- orthorhombic perovskite MnNaF₃: r2SCAN+rVV10 volume per atom 12.4 A^3/atom; vs expt.: volume 12.76 Å³/atom (diffraction)
- Eu2O2(SO4) in C2/c: r2SCAN volume per atom 12.4 A^3/atom; vs expt.: volume 12.36 Å³/atom (diffraction)